Calculated properties

PBE0@PBE gives an atomically thin sheet of diantimony trioxide (Sb2O3) an electron affinity of 2.03 eV.
PBEsol gives tetragonal AuCl3Cs perovskite in I4/mmm (+1.6% uniaxial strain along [001]) (remark: doubtful) a mean electronic relative permittivity of 12.17 and a long-wavelength refractive index (mean over directions) of 3.488.
HSE06 predicts that Cd2HgSTe2 in Imm2 has a computed band gap of 0.66 eV.
r2SCAN predicts that BaF2HfO2 in R3m (remark: doubtful: it includes the strain energy of another functional's geometry) has a formation energy of -3.72 eV/atom.
PBEsol gives AsBaMnP in I4/mmm a density of 5.587 g/cm³, a mean distance to the nearest neighbour of 2.686 Å, a lattice constant a of 3.920 Å, a lattice constant c of 23.07 Å and a mean distance from the As site to its 4 nearest neighbours of 2.772 Å.
r2SCAN predicts that GaTa in P6_3/mmc (remark: doubtful) has a density of states within about 0.2 eV of the Fermi level of 0.224 states/eV per atom.
PET-OMat-S (machine-learned potential) predicts that BiCuS2 in Pnma (+2.4% biaxial strain in the (001) plane) has an energy relative to the unstrained cell of 4.684 meV/atom and a mean in-plane stress, positive in tension of 1.327 GPa.
PBE predicts that MoS4Ta in P-6m2 (+3% biaxial strain in the (0001) plane) has a density of states within about 0.2 eV of the Fermi level of 0.411 states/eV per atom.
GLLB-SC gives CdF8Mg3 in C2/m a computed smallest direct gap of 9.385 eV.
PBE predicts that bcc nickel has a density of states within about 0.2 eV of the Fermi level of 1.642 states/eV per atom, a mean Fermi velocity of 2.679 10⁵ m/s, a spin polarisation near the Fermi level of -68.80 % and a largest spin moment on one atom of 0.577 μB. Experimentally, Ni (Fm-3m) has an ordered moment of 0.62 μB (for Ni, neutron scattering).
MACE-MPA-0 (machine-learned potential) predicts that GeHfO6Zn2 in R3 (remark: without LO-TO splitting) has a highest zone-center phonon frequency of 709 cm-1.
PET-OMat-S (machine-learned potential) gives Hf4InAlC2 in P-6m2 a formation energy of -0.74 eV/atom.
r2SCAN predicts that BaMgOSe in Pm has a computed band gap of 2.42 eV.
LDA predicts that Hf2SSe3 in P-3m1 (P-3m1 order with 25% unlike pairs) (remark: doubtful: it includes the strain energy of another functional's geometry) has a formation energy of -1.43 eV/atom.
AM05 predicts that Si4TaW in Cmmm (-2.25% uniaxial strain along [001], other dimensions held) has a density of states within about 0.2 eV of the Fermi level of 0.238 states/eV per atom.
LDA gives Cl2IRb3 in P-6m2 an elastic constant C13 of 13.75 GPa, an elastic constant C33 of 37.08 GPa and an elastic constant C44 of 12.16 GPa.